DFT results

compound & symmetry & system & theory & result & expt. \\
\hline
Mg7PbSe6Te2 & Amm2 & -2.4% uniaxial strain along [001] & PBEsol & hole eff. mass (directional harmonic avg.) 2.139 m0; ΔE vs. the undeformed cell 0.895 meV/atom; σ_uniaxial (tensile > 0) -0.389 GPa & - \\
ZrCo2 & Fd-3m & - & PBEsol & mean atomic volume 13.2 Å3/atom & volume = 13.89 Å³/atom (diffraction) \\